Relaxed structures from a DFT study of interstitial Co in HfZrO4 (Cmmm)

They can include metastable forms and reference structures, such as a clean host or a free molecule. Learned potentials proposed many of the starting structures, and made any amorphous part.

A periodic cell (CoHf12O48Zr12, charge +3), relaxed in r2SCAN with forces of up to 0.18 eV/Å left:
73
Lattice="6.855 -6.8707 0 -6.855 -6.8707 0 0 0 -9.7154" pbc="T T T"
Hf -6.799 -6.889 -9.682
O -2.081 -6.843 -9.697
Hf -0.056 -6.779 -9.688
Hf -3.363 -3.502 -9.689
O -1.339 -3.438 -9.697
Hf 3.38 -3.394 -9.681
O -1.373 -10.322 -9.627
O 4.809 -6.833 -9.627
O 0.091 -12.35 -8.137
Zr 0.041 -10.226 -8.081
O -3.424 -9.004 -8.058
O 3.435 -9.01 -8.1
O 0 -8.141 -8.099
Zr -3.445 -6.904 -8.076
Zr 3.396 -6.927 -8.081
O 0.088 -5.512 -8.113
O -3.508 -4.769 -8.115
O 3.344 -4.803 -8.137
Zr 0.026 -3.377 -8.076
O -0.002 -1.278 -8.058
Hf 0.003 -13.637 -6.479
O -1.298 -10.307 -6.481
O 1.363 -10.248 -6.479
O -4.785 -6.864 -6.479
O 2.074 -6.905 -6.479
O -2.08 -6.811 -6.479
Hf -0.009 -6.825 -6.479
O 4.729 -6.847 -6.478
Hf -3.411 -3.457 -6.478
O -1.339 -3.47 -6.478
Hf 3.432 -3.516 -6.479
O 1.362 -3.417 -6.478
Zr 0.038 -10.225 -4.881
O -3.421 -9.004 -4.9
O 3.436 -9.01 -4.858
O -0.001 -8.141 -4.858
Zr -3.446 -6.904 -4.881
Zr 3.393 -6.926 -4.873
Zr 0.025 -3.378 -4.88
O 0.001 -1.278 -4.9
O 0.09 -12.351 -4.82
O 0.088 -5.512 -4.843
O -3.507 -4.769 -4.843
O 3.341 -4.803 -4.821
O -1.374 -10.321 -3.333
Hf -6.8 -6.889 -3.276
O -2.083 -6.842 -3.259
Hf -0.058 -6.78 -3.269
O 4.809 -6.831 -3.332
Hf -3.364 -3.501 -3.268
O -1.339 -3.438 -3.259
Hf 3.379 -3.394 -3.277
O -4.755 -6.911 -3.223
O 1.334 -3.371 -3.223
O 1.366 -9.984 -2.989
O 2.065 -7.171 -2.986
O -0.055 -12.429 -1.621
Zr -0.309 -10.426 -1.623
O -3.349 -8.987 -1.621
O 3.553 -8.961 -1.621
Co 1.717 -8.577 -1.622
O -0.118 -8.19 -1.621
Zr -3.406 -6.88 -1.619
Zr 3.743 -6.726 -1.622
O 0.009 -5.521 -1.621
O -3.429 -4.76 -1.621
O 3.487 -4.723 -1.622
Zr -0.013 -3.402 -1.621
O -0.07 -1.295 -1.621
O 1.367 -9.982 -0.255
O 2.066 -7.169 -0.258
O -4.756 -6.91 -0.018
O 1.335 -3.37 -0.018

A periodic cell (CoHf12O48Zr12, charge +3, atomic moments summing to 2 μB), relaxed in r2SCAN with forces of up to 0.14 eV/Å left:
73
Lattice="6.855 -6.8707 0 -6.855 -6.8707 0 0 0 -9.7154" pbc="T T T"
O -2.081 -6.849 -9.701
Hf -0.053 -6.745 -9.674
Hf -3.394 -3.551 -9.673
O -1.367 -3.449 -9.7
Hf 3.365 -3.384 -9.681
Hf 0.041 -0.043 -9.681
O -1.39 -10.324 -9.643
O 4.797 -6.846 -9.643
O 0.069 -12.37 -8.139
Zr 0.025 -10.244 -8.095
O -3.434 -9.008 -8.055
O 3.412 -9.021 -8.116
O -0.005 -8.148 -8.118
Zr -3.452 -6.918 -8.079
Zr 3.383 -6.926 -8.093
O 0.059 -5.515 -8.091
O -3.508 -4.783 -8.091
O 3.339 -4.799 -8.139
Zr 0.004 -3.38 -8.078
O -0.014 -1.289 -8.055
Hf -0.016 -13.641 -6.479
O -1.315 -10.314 -6.48
O 1.344 -10.253 -6.479
Hf 3.427 -10.304 -6.478
O -4.792 -6.878 -6.478
Hf -0.02 -6.865 -6.48
O 2.063 -6.917 -6.479
O 4.722 -6.855 -6.479
O -2.092 -6.841 -6.479
O -1.356 -3.457 -6.479
Hf 3.423 -3.528 -6.479
O 1.344 -3.421 -6.478
Zr 0.023 -10.243 -4.866
O -3.434 -9.009 -4.903
Zr -3.452 -6.918 -4.878
Zr 3.382 -6.925 -4.864
O 0.058 -5.515 -4.866
O -3.506 -4.783 -4.866
Zr 0.003 -3.381 -4.878
O -0.014 -1.29 -4.903
O 0.067 -12.37 -4.819
O 3.412 -9.021 -4.839
O -0.006 -8.147 -4.84
O 3.338 -4.799 -4.819
O -1.391 -10.323 -3.315
O -2.081 -6.849 -3.256
O 4.797 -6.845 -3.315
Hf -0.053 -6.746 -3.284
Hf -3.395 -3.552 -3.283
O -1.367 -3.448 -3.256
Hf 3.365 -3.384 -3.276
Hf 0.041 -0.044 -3.277
O -4.766 -6.913 -3.226
O 1.317 -3.385 -3.226
O 1.34 -10.1 -3.039
O 2.066 -7.066 -3.04
O -0.075 -12.465 -1.621
Zr -0.298 -10.479 -1.622
O -3.376 -8.983 -1.621
O 3.469 -8.961 -1.621
Co 1.703 -8.584 -1.621
O -0.062 -8.208 -1.621
Zr -3.412 -6.895 -1.621
Zr 3.704 -6.689 -1.621
O -0.012 -5.518 -1.621
O -3.436 -4.779 -1.62
O 3.481 -4.704 -1.621
Zr -0.036 -3.403 -1.62
O -0.072 -1.315 -1.621
O 1.341 -10.104 -0.203
O 2.067 -7.068 -0.205
O -4.765 -6.914 -0.016
O 1.318 -3.384 -0.015

A periodic cell (CoHf12O48Zr12, charge +1, atomic moments summing to 2 μB), relaxed in r2SCAN with forces of up to 0.17 eV/Å left:
73
Lattice="6.855 -6.8707 0 -6.855 -6.8707 0 0 0 -9.7154" pbc="T T T"
Hf -3.466 -10.261 -9.698
Hf -6.807 -6.892 -9.698
O -2.078 -6.815 -9.69
Hf -0.008 -6.84 -9.71
O -1.343 -3.466 -9.691
Hf -3.412 -3.444 -9.708
O -1.381 -10.331 -9.645
O 4.817 -6.822 -9.646
O 0.064 -12.395 -8.114
Zr 0.035 -10.281 -8.093
O -3.429 -8.972 -8.08
O 3.435 -8.976 -8.102
O -0.002 -8.177 -8.102
Zr -3.439 -6.859 -8.09
Zr 3.4 -6.871 -8.095
O 0.041 -5.54 -8.102
O 3.371 -4.758 -8.114
O -3.462 -4.742 -8.1
Zr 0.018 -3.423 -8.09
O 0.01 -1.31 -8.079
Hf -0.008 -13.698 -6.479
O -1.323 -10.311 -6.477
O 1.362 -10.27 -6.479
O -4.779 -6.856 -6.479
Hf -0.011 -6.862 -6.481
O 2.072 -6.882 -6.479
O -2.083 -6.838 -6.479
O 4.757 -6.842 -6.478
Hf 3.442 -3.454 -6.478
Hf -3.41 -3.419 -6.48
O -1.338 -3.442 -6.479
O 1.357 -3.426 -6.479
Zr 0.036 -10.28 -4.862
O -3.429 -8.973 -4.877
O 3.434 -8.977 -4.855
O 0.001 -8.176 -4.856
Zr -3.438 -6.861 -4.868
Zr 3.397 -6.873 -4.863
O 0.04 -5.539 -4.859
O -3.463 -4.743 -4.859
Zr 0.017 -3.421 -4.868
O 0.01 -1.31 -4.877
O 0.066 -12.394 -4.844
O 3.37 -4.758 -4.845
Hf -3.468 -10.264 -3.26
O -1.382 -10.335 -3.312
Hf -6.807 -6.89 -3.26
O -2.078 -6.812 -3.268
Hf -0.007 -6.836 -3.252
O 4.817 -6.82 -3.313
O -1.343 -3.466 -3.266
Hf -3.413 -3.447 -3.252
O -4.753 -6.878 -3.221
O 1.333 -3.404 -3.222
O 1.329 -10.166 -3.139
O 2.106 -6.98 -3.144
O -0.043 -12.438 -1.62
Zr -0.22 -10.39 -1.621
O -3.388 -8.963 -1.622
O 3.66 -8.959 -1.625
Co 1.712 -8.563 -1.603
O -0.237 -8.195 -1.624
Zr -3.374 -6.853 -1.621
Zr 3.659 -6.763 -1.623
O 0.027 -5.542 -1.621
O -3.447 -4.741 -1.621
O 3.477 -4.715 -1.621
Zr -0.044 -3.43 -1.621
O -0.033 -1.32 -1.622
O 1.329 -10.167 -0.098
O 2.106 -6.988 -0.098
O -4.753 -6.88 -0.022
O 1.334 -3.402 -0.021

A periodic cell (CoHf12O48Zr12, charge -1), relaxed in r2SCAN with forces of up to 0.13 eV/Å left:
73
Lattice="6.855 -6.8707 0 -6.855 -6.8707 0 0 0 -9.7154" pbc="T T T"
Hf -3.393 -10.313 -9.708
O -1.337 -10.303 -9.653
O 1.371 -10.347 -9.677
O 4.768 -6.876 -9.676
Hf 6.842 -6.864 -9.711
O 2.078 -6.843 -9.712
O 0.019 -12.394 -8.098
Zr 0.025 -10.256 -8.052
O -3.41 -9.005 -8.08
O 3.461 -9.007 -8.119
O -0.001 -8.148 -8.114
Zr -3.455 -6.908 -8.114
Zr 3.399 -6.904 -8.081
O 0.006 -5.491 -8.148
O -3.413 -4.795 -8.146
O 3.425 -4.783 -8.099
Zr 0.047 -3.378 -8.111
O -0.009 -1.295 -8.075
Hf -0.027 -13.658 -6.455
Hf -3.357 -10.368 -6.463
O -1.305 -10.335 -6.452
O -4.796 -6.877 -6.491
O 2.053 -6.91 -6.455
O -2.129 -6.783 -6.526
Hf -0.042 -6.778 -6.525
O 4.75 -6.832 -6.473
Hf -3.364 -3.493 -6.529
O -1.279 -3.508 -6.513
O 1.393 -3.43 -6.492
O 1.407 -10.252 -6.449
O -0.279 -8.122 -5.05
O 3.691 -9.033 -5.009
O -3.416 -9.005 -4.877
Zr -3.453 -6.898 -4.886
O 0.03 -5.526 -4.857
O -3.41 -4.79 -4.894
Zr 0.06 -3.413 -4.879
O 0.001 -1.301 -4.874
O 0.002 -12.386 -4.841
Zr 0.117 -10.155 -4.777
Zr 3.404 -6.963 -4.849
O 3.43 -4.802 -4.838
Hf -0.074 -6.952 -3.316
O -2.125 -6.909 -3.256
Hf -3.338 -3.445 -3.315
O -1.282 -3.405 -3.257
Hf -0.01 -13.715 -3.245
O 1.417 -10.594 -3.167
Hf -3.388 -10.32 -3.246
O -1.325 -10.286 -3.241
O -4.787 -6.877 -3.248
O 2.047 -6.864 -3.202
O 4.755 -6.908 -3.239
O 1.388 -3.421 -3.247
Co 1.648 -8.751 -2.779
O -0.023 -5.549 -1.675
O -0.064 -12.444 -1.601
Zr 0 -10.311 -1.587
O -3.401 -8.992 -1.616
O 3.43 -8.983 -1.588
Zr -3.441 -6.873 -1.633
Zr 3.458 -6.866 -1.588
O -3.34 -4.773 -1.643
O 3.47 -4.757 -1.618
Zr 0.029 -3.444 -1.636
O 0.002 -1.321 -1.619
O -0.021 -8.181 -1.539
O -4.79 -6.876 -0.024
O -2.098 -6.877 -0.008
Hf -0.016 -6.804 -0.026
Hf -3.41 -3.485 -0.026
O -1.315 -3.416 -0.015
O 1.381 -3.428 -0.021

A periodic cell (CoHf12O48Zr12, atomic moments summing to 1.1 μB), relaxed in r2SCAN with forces of up to 0.11 eV/Å left:
73
Lattice="6.855 -6.8707 0 -6.855 -6.8707 0 0 0 -9.7154" pbc="T T T"
Hf -3.384 -10.328 -9.709
O -4.778 -6.877 -9.705
O 4.769 -6.891 -9.711
O -2.104 -6.825 -9.673
Hf -0.013 -6.805 -9.663
O 1.378 -3.436 -9.692
O 0.004 -12.403 -8.09
Zr 0.016 -10.271 -8.118
O -3.409 -8.993 -8.103
O 3.44 -8.991 -8.096
O 0.014 -8.161 -8.07
Zr -3.428 -6.881 -8.084
Zr 3.403 -6.883 -8.088
O -3.409 -4.759 -8.103
O 3.447 -4.775 -8.096
Zr 0.002 -3.385 -8.092
O 0.004 -1.302 -8.107
O -0.013 -5.497 -8.05
Hf -3.4 -10.319 -6.487
O -1.334 -10.301 -6.504
O 1.369 -10.346 -6.503
O -4.782 -6.875 -6.47
O -2.085 -6.898 -6.46
O 4.771 -6.893 -6.491
Hf 6.849 -6.873 -6.481
Hf -0.01 -6.814 -6.455
O 2.088 -6.846 -6.47
Hf -3.412 -3.459 -6.492
O -1.327 -3.406 -6.461
O 1.37 -3.431 -6.482
O -0.032 -12.442 -4.871
Zr 0.008 -10.338 -4.879
O -3.42 -9.004 -4.86
O 0.064 -8.193 -4.917
Zr -3.457 -6.914 -4.856
Zr 3.461 -6.869 -4.865
O -3.362 -4.8 -4.894
O 3.462 -4.763 -4.862
Zr 0.054 -3.436 -4.859
O 3.435 -9.017 -4.834
O -0.021 -5.541 -4.816
O 0.015 -1.323 -4.848
Co 1.607 -8.69 -3.692
Hf 0.003 -13.719 -3.226
O 1.427 -10.556 -3.238
Hf -3.393 -10.328 -3.239
O -1.329 -10.295 -3.248
O -4.774 -6.858 -3.22
O -2.116 -6.901 -3.237
Hf -0.071 -6.882 -3.16
O 4.772 -6.891 -3.232
O 2.063 -6.826 -3.237
Hf -3.289 -3.598 -3.232
O -1.278 -3.448 -3.223
O 1.388 -3.424 -3.235
Zr 0.043 -10.207 -1.661
O 3.397 -9.016 -1.678
O -0.022 -12.395 -1.619
O -3.411 -9.005 -1.61
Zr -3.428 -6.916 -1.587
Zr 3.466 -6.879 -1.593
O 0.013 -5.517 -1.593
O -3.352 -4.8 -1.58
O 3.436 -4.78 -1.624
Zr 0.072 -3.408 -1.599
O 0.016 -1.304 -1.612
O -0.209 -8.137 -1.447
Hf 0.004 -13.683 -0.007
O -1.323 -10.33 -0.011
O 1.374 -10.281 -0.021
O 2.079 -6.881 -0.009
Hf -3.408 -3.434 -0.004
O -1.325 -3.401 -0.009

A periodic cell (CoHf12O48Zr12, charge +2, atomic moments summing to 1 μB), relaxed in r2SCAN with forces of up to 0.17 eV/Å left:
73
Lattice="6.855 -6.8707 0 -6.855 -6.8707 0 0 0 -9.7154" pbc="T T T"
Hf -3.47 -10.257 -9.691
Hf -6.805 -6.895 -9.691
O -2.073 -6.836 -9.701
Hf -0.023 -6.801 -9.692
Hf -3.4 -3.483 -9.691
O -1.349 -3.446 -9.701
O -1.379 -10.324 -9.643
O 4.812 -6.83 -9.645
O 0.073 -12.376 -8.126
Zr 0.04 -10.257 -8.092
O -3.426 -8.987 -8.068
O 3.434 -8.994 -8.106
O -0.001 -8.16 -8.106
Zr -3.439 -6.883 -8.084
Zr 3.396 -6.897 -8.093
O 0.055 -5.524 -8.102
O -3.475 -4.758 -8.101
O 3.361 -4.778 -8.128
Zr 0.017 -3.398 -8.084
O 0.005 -1.295 -8.068
Hf -0.005 -13.666 -6.479
O -1.313 -10.308 -6.478
O 1.36 -10.259 -6.477
O -4.777 -6.86 -6.478
Hf -0.008 -6.856 -6.48
O 2.074 -6.893 -6.481
O -2.08 -6.834 -6.479
O 4.747 -6.844 -6.481
Hf 3.439 -3.487 -6.479
Hf -3.413 -3.426 -6.479
O -1.341 -3.448 -6.479
O 1.357 -3.421 -6.479
Zr 0.038 -10.255 -4.865
O -3.425 -8.987 -4.889
O 3.435 -8.993 -4.852
O 0 -8.159 -4.852
Zr -3.437 -6.884 -4.873
Zr 3.394 -6.895 -4.866
O 0.054 -5.524 -4.857
O -3.475 -4.757 -4.856
Zr 0.017 -3.398 -4.874
O 0.005 -1.295 -4.889
O 0.073 -12.374 -4.83
O 3.361 -4.777 -4.831
Hf -3.47 -10.258 -3.266
O -1.378 -10.323 -3.312
Hf -6.805 -6.896 -3.267
O -2.072 -6.835 -3.256
Hf -0.02 -6.799 -3.266
O 4.813 -6.829 -3.315
Hf -3.398 -3.481 -3.266
O -1.348 -3.445 -3.256
O -4.753 -6.891 -3.226
O 1.333 -3.391 -3.226
O 1.344 -10.092 -3.082
O 2.092 -7.049 -3.09
O -0.044 -12.441 -1.621
Zr -0.246 -10.42 -1.619
O -3.378 -8.969 -1.621
O 3.553 -8.954 -1.62
Co 1.717 -8.576 -1.62
O -0.12 -8.198 -1.621
Zr -3.392 -6.863 -1.621
Zr 3.681 -6.733 -1.624
O 0.02 -5.532 -1.621
O -3.44 -4.749 -1.622
O 3.477 -4.712 -1.621
Zr -0.028 -3.418 -1.621
O -0.043 -1.313 -1.621
O 1.342 -10.103 -0.152
O 2.09 -7.062 -0.16
O -4.754 -6.89 -0.017
O 1.333 -3.39 -0.016

A periodic cell (CoHf12O48Zr12, charge +2, atomic moments summing to 2.9 μB), relaxed in r2SCAN with forces of up to 0.16 eV/Å left:
73
Lattice="6.855 -6.8707 0 -6.855 -6.8707 0 0 0 -9.7154" pbc="T T T"
Hf -3.468 -10.261 -9.688
Hf -6.808 -6.892 -9.687
O -2.087 -6.823 -9.691
Hf -0.048 -6.769 -9.685
Hf -3.374 -3.513 -9.685
O -1.334 -3.459 -9.691
O -1.378 -10.324 -9.64
O 4.812 -6.83 -9.641
O 0.069 -12.377 -8.121
Zr 0.05 -10.258 -8.099
O -3.424 -8.987 -8.071
O 3.431 -8.996 -8.116
O 0.002 -8.156 -8.116
Zr -3.451 -6.89 -8.078
Zr 3.386 -6.895 -8.1
O 0.053 -5.52 -8.089
O -3.473 -4.762 -8.088
O 3.365 -4.775 -8.122
Zr 0.03 -3.391 -8.079
O 0.004 -1.294 -8.071
Hf -0.019 -13.667 -6.479
O -1.304 -10.307 -6.479
O 1.364 -10.251 -6.478
O -4.788 -6.864 -6.478
Hf -0.014 -6.866 -6.478
O 2.07 -6.902 -6.479
O -2.085 -6.843 -6.479
O 4.738 -6.845 -6.481
Hf 3.453 -3.485 -6.479
Hf -3.407 -3.415 -6.479
O -1.335 -3.439 -6.479
O 1.367 -3.418 -6.479
Zr 0.047 -10.258 -4.859
O -3.424 -8.987 -4.887
Zr -3.45 -6.89 -4.878
Zr 3.386 -6.894 -4.859
O 0.052 -5.52 -4.868
O -3.474 -4.762 -4.868
Zr 0.03 -3.392 -4.878
O 0.003 -1.294 -4.887
O 0.069 -12.377 -4.837
O 3.432 -8.996 -4.841
O 0.002 -8.156 -4.841
O 3.365 -4.775 -4.837
Hf -3.468 -10.261 -3.271
O -1.378 -10.323 -3.318
Hf -6.808 -6.892 -3.271
O -2.086 -6.822 -3.265
Hf -0.046 -6.769 -3.272
O 4.812 -6.829 -3.318
Hf -3.373 -3.513 -3.273
O -1.334 -3.459 -3.265
O -4.758 -6.89 -3.224
O 1.337 -3.392 -3.224
O 1.348 -10.149 -3.091
O 2.088 -7.001 -3.093
O -0.06 -12.445 -1.621
Zr -0.267 -10.433 -1.622
O -3.376 -8.974 -1.621
O 3.592 -8.965 -1.62
Co 1.717 -8.577 -1.621
O -0.158 -8.188 -1.621
Zr -3.397 -6.879 -1.621
Zr 3.7 -6.72 -1.621
O 0.004 -5.519 -1.621
O -3.424 -4.762 -1.621
O 3.494 -4.707 -1.621
Zr -0.024 -3.403 -1.621
O -0.044 -1.307 -1.621
O 2.086 -7.003 -0.152
O 1.346 -10.152 -0.15
O -4.758 -6.89 -0.018
O 1.337 -3.391 -0.018

A periodic cell (CoHf12O48Zr12, charge +4, atomic moments summing to 1 μB), relaxed in r2SCAN with forces of up to 0.29 eV/Å left:
73
Lattice="6.855 -6.8707 0 -6.855 -6.8707 0 0 0 -9.7154" pbc="T T T"
Hf -6.792 -6.89 -9.679
O -2.086 -6.839 -9.706
Hf -0.085 -6.757 -9.675
Hf -3.343 -3.535 -9.682
O -1.338 -3.444 -9.707
Hf 3.369 -3.391 -9.677
O -1.379 -10.324 -9.623
O 4.807 -6.834 -9.628
O 0.096 -12.341 -8.142
Zr 0.02 -10.22 -8.069
O -3.419 -9.012 -8.053
O 3.428 -9.016 -8.115
O 0.004 -8.137 -8.107
Zr -3.439 -6.916 -8.075
Zr 3.418 -6.933 -8.062
O 0.093 -5.506 -8.108
O -3.517 -4.777 -8.109
O 3.337 -4.813 -8.141
Zr 0.017 -3.366 -8.075
O -0.007 -1.269 -8.054
Hf 0.024 -13.628 -6.479
O -1.301 -10.306 -6.481
O 1.353 -10.237 -6.48
O -4.777 -6.868 -6.478
O 2.081 -6.915 -6.479
O -2.075 -6.818 -6.478
Hf -0.003 -6.825 -6.478
O 4.735 -6.847 -6.477
Hf -3.418 -3.457 -6.479
O -1.346 -3.464 -6.479
Hf 3.41 -3.525 -6.478
O 1.356 -3.414 -6.479
Zr 0.016 -10.22 -4.896
O -3.414 -9.012 -4.903
O 3.431 -9.015 -4.85
Zr -3.437 -6.915 -4.882
Zr 3.414 -6.932 -4.889
Zr 0.018 -3.366 -4.883
O -0.003 -1.27 -4.905
O 0.097 -12.34 -4.816
O 0.006 -8.137 -4.842
O 0.095 -5.505 -4.848
O -3.513 -4.775 -4.849
O 3.337 -4.812 -4.815
O -1.373 -10.318 -3.33
Hf -6.79 -6.891 -3.281
O 4.813 -6.829 -3.335
Hf -0.078 -6.747 -3.276
Hf -3.336 -3.524 -3.283
O -1.335 -3.442 -3.251
Hf 3.371 -3.391 -3.279
O -4.754 -6.92 -3.231
O -2.082 -6.837 -3.25
O 1.334 -3.362 -3.231
O 1.385 -9.933 -2.946
O 2.053 -7.212 -2.949
O -0.042 -12.424 -1.621
Zr -0.347 -10.446 -1.616
O -3.342 -8.992 -1.621
O 3.536 -8.958 -1.622
Co 1.718 -8.576 -1.621
O -0.101 -8.194 -1.62
Zr -3.43 -6.889 -1.621
Zr 3.781 -6.706 -1.627
O 0.026 -5.519 -1.615
O -3.446 -4.762 -1.628
O 3.476 -4.728 -1.621
Zr 0.009 -3.392 -1.621
O -0.078 -1.289 -1.622
O 1.381 -9.94 -0.294
O 2.05 -7.219 -0.296
O -4.755 -6.92 -0.011
O 1.332 -3.36 -0.011

A periodic cell (CoHf12O48Zr12, charge +4, atomic moments summing to 2.9 μB), relaxed in r2SCAN with forces of up to 0.34 eV/Å left:
73
Lattice="6.855 -6.8707 0 -6.855 -6.8707 0 0 0 -9.7154" pbc="T T T"
Hf -3.484 -10.248 -9.675
Hf -6.792 -6.904 -9.675
O -2.073 -6.841 -9.71
Hf -0.062 -6.717 -9.651
Hf -3.358 -3.564 -9.651
O -1.347 -3.441 -9.71
O -1.374 -10.306 -9.647
O 4.809 -6.847 -9.645
O 0.083 -12.348 -8.145
Zr 0.021 -10.232 -8.078
O -3.418 -9.009 -8.052
O 3.422 -9.014 -8.123
O 0.011 -8.138 -8.123
Zr -3.435 -6.922 -8.07
Zr 3.412 -6.923 -8.077
O 0.073 -5.499 -8.084
O -3.496 -4.783 -8.085
O 3.352 -4.803 -8.144
Zr 0.015 -3.359 -8.07
O -0.004 -1.273 -8.052
Hf 0.015 -13.624 -6.48
O -1.305 -10.307 -6.48
Hf 3.434 -10.297 -6.479
O 1.351 -10.238 -6.48
O -4.777 -6.867 -6.478
Hf 0 -6.855 -6.478
O 2.083 -6.914 -6.479
O -2.07 -6.843 -6.479
O 4.74 -6.846 -6.478
Hf 3.419 -3.529 -6.478
O -1.35 -3.439 -6.479
O 1.356 -3.414 -6.478
Zr 0.023 -10.231 -4.881
O -3.417 -9.008 -4.905
Zr -3.436 -6.923 -4.887
Zr 3.414 -6.92 -4.881
O 0.074 -5.499 -4.872
O -3.493 -4.783 -4.873
Zr 0.014 -3.36 -4.886
O -0.004 -1.273 -4.906
O 0.083 -12.349 -4.814
O 3.423 -9.013 -4.834
O 0.012 -8.139 -4.834
O 3.35 -4.804 -4.813
O -1.375 -10.305 -3.314
Hf -6.792 -6.905 -3.283
O 4.809 -6.847 -3.312
Hf -0.063 -6.717 -3.306
Hf -3.358 -3.565 -3.306
Hf 3.37 -3.377 -3.282
O -4.751 -6.909 -3.234
O -2.074 -6.841 -3.247
O -1.348 -3.44 -3.246
O 1.33 -3.373 -3.234
O 1.371 -10.038 -3.011
O 2.061 -7.121 -3.006
O -0.048 -12.451 -1.621
Zr -0.314 -10.488 -1.624
O -3.366 -8.981 -1.621
O 3.473 -8.957 -1.621
Co 1.718 -8.576 -1.621
O -0.038 -8.195 -1.621
Zr -3.424 -6.892 -1.62
Zr 3.748 -6.664 -1.62
O 0.02 -5.521 -1.621
O -3.441 -4.761 -1.621
O 3.482 -4.702 -1.622
Zr 0.003 -3.39 -1.621
O -0.054 -1.301 -1.621
O 1.373 -10.031 -0.238
O 2.063 -7.114 -0.232
O -4.751 -6.909 -0.008
O 1.33 -3.372 -0.008

A periodic cell (CoHf12O48Zr12, charge +5, atomic moments summing to 1.9 μB), relaxed in r2SCAN with forces of up to 0.19 eV/Å left:
73
Lattice="6.855 -6.8707 0 -6.855 -6.8707 0 0 0 -9.7154" pbc="T T T"
Hf 3.34 -10.324 -9.663
O -1.394 -10.239 -9.708
Hf -6.786 -6.869 -9.68
O -4.723 -6.857 -9.653
O 4.818 -6.937 -9.707
Hf 0.083 -6.841 -9.656
O 1.291 -3.449 -9.654
Hf 3.355 -3.436 -9.68
O -0.012 -12.406 -8.088
Zr -0.028 -10.297 -8.087
O -3.452 -8.98 -8.089
O 3.361 -8.987 -8.085
O 0.063 -8.187 -8.086
Zr -3.297 -6.907 -8.083
Zr 3.45 -6.877 -8.088
O 0 -5.58 -8.073
O 3.435 -4.767 -8.086
O -3.432 -4.722 -8.077
Zr -0.135 -3.395 -8.08
O 0.02 -1.323 -8.088
Hf 3.335 -10.302 -6.484
O -1.399 -10.236 -6.474
Hf -6.785 -6.871 -6.494
O -4.724 -6.86 -6.514
Hf 0.089 -6.88 -6.478
O 4.821 -6.936 -6.474
O 1.291 -3.441 -6.515
Hf 3.352 -3.43 -6.494
O 1.28 -10.3 -6.444
O -2.002 -6.974 -6.416
O 2.143 -6.875 -6.443
O -1.431 -3.327 -6.415
O -0.012 -12.419 -4.851
Zr -0.153 -10.393 -4.893
Zr -3.455 -6.929 -4.88
Zr 3.575 -6.778 -4.892
O -0.02 -5.518 -4.924
O -3.413 -4.783 -4.922
O 3.434 -4.755 -4.852
Zr 0.021 -3.374 -4.88
O -3.492 -8.997 -4.848
O 0.06 -1.305 -4.848
O 3.088 -8.938 -4.563
O 0.326 -8.23 -4.574
O 1.349 -10.375 -3.24
O -1.391 -10.283 -3.228
Co 1.712 -8.588 -3.24
Hf -6.808 -6.886 -3.229
O 4.814 -6.891 -3.228
O -4.751 -6.814 -3.227
O -2.104 -6.827 -3.227
O 2.075 -6.801 -3.239
Hf -0.143 -6.568 -3.228
Hf -3.289 -3.736 -3.222
O -1.328 -3.477 -3.225
O 1.319 -3.489 -3.228
Hf 3.376 -3.418 -3.229
O 3.086 -8.935 -1.919
O 0.347 -8.247 -1.932
O -0.004 -12.417 -1.609
Zr -0.141 -10.393 -1.57
O -3.494 -9 -1.608
Zr -3.455 -6.932 -1.574
Zr 3.565 -6.785 -1.569
O 3.428 -4.758 -1.61
Zr 0.025 -3.373 -1.575
O 0.063 -1.306 -1.609
O -0.016 -5.522 -1.533
O -3.415 -4.785 -1.53
O 1.285 -10.298 -0.014
O -2.001 -6.968 -0.036
O 2.138 -6.875 -0.013
O -1.429 -3.338 -0.036

A periodic cell (CoHf12O48Zr12, charge +4, atomic moments summing to 1 μB), relaxed in r2SCAN with forces of up to 0.25 eV/Å left:
73
Lattice="6.855 -6.8707 0 -6.855 -6.8707 0 0 0 -9.7154" pbc="T T T"
Hf 3.343 -10.31 -9.667
O -1.391 -10.236 -9.71
Hf -6.787 -6.876 -9.678
O -4.725 -6.857 -9.656
O 4.817 -6.94 -9.706
O 1.294 -3.452 -9.655
Hf 3.357 -3.434 -9.68
Hf 0.08 -6.839 -9.649
O -0.022 -12.41 -8.088
Zr -0.026 -10.302 -8.087
O -3.452 -8.979 -8.091
O 3.362 -8.981 -8.084
O 0.06 -8.192 -8.087
Zr -3.304 -6.907 -8.085
Zr 3.449 -6.872 -8.088
O -0.003 -5.578 -8.074
O 3.445 -4.764 -8.085
O -3.429 -4.723 -8.083
Zr -0.128 -3.395 -8.08
O 0.021 -1.323 -8.087
Hf 3.34 -10.311 -6.498
O -1.396 -10.233 -6.472
Hf -6.787 -6.873 -6.494
O -4.726 -6.856 -6.515
Hf 0.083 -6.885 -6.481
O 4.816 -6.939 -6.47
O 1.293 -3.442 -6.513
Hf 3.353 -3.424 -6.496
O 1.285 -10.299 -6.445
O -2.008 -6.971 -6.418
O 2.137 -6.871 -6.448
O -1.428 -3.327 -6.416
O -0.01 -12.419 -4.851
Zr -0.148 -10.393 -4.896
Zr -3.461 -6.926 -4.883
Zr 3.564 -6.772 -4.898
O -0.025 -5.519 -4.929
O -3.413 -4.776 -4.92
O 3.431 -4.75 -4.853
Zr 0.026 -3.374 -4.882
O -3.487 -8.995 -4.845
O 0.058 -1.305 -4.847
O 3.088 -8.937 -4.554
O 0.309 -8.219 -4.585
O 1.349 -10.384 -3.237
O -1.382 -10.292 -3.226
Co 1.711 -8.588 -3.238
Hf -6.815 -6.887 -3.231
O 4.805 -6.883 -3.231
O -4.753 -6.811 -3.227
O -2.109 -6.821 -3.227
O 2.075 -6.792 -3.236
Hf -0.148 -6.568 -3.234
Hf -3.284 -3.735 -3.219
O -1.322 -3.483 -3.225
O 1.322 -3.493 -3.229
Hf 3.383 -3.417 -3.228
O 3.106 -8.95 -1.899
O 0.343 -8.247 -1.933
O -0.003 -12.423 -1.608
Zr -0.133 -10.4 -1.564
O -3.491 -8.999 -1.61
Zr -3.459 -6.931 -1.573
Zr 3.563 -6.786 -1.565
O 3.428 -4.757 -1.609
Zr 0.031 -3.376 -1.572
O 0.057 -1.308 -1.611
O -0.017 -5.528 -1.535
O -3.409 -4.785 -1.526
O 1.288 -10.303 -0.01
O -2.004 -6.97 -0.036
O 2.134 -6.876 -0.013
O -1.423 -3.338 -0.036
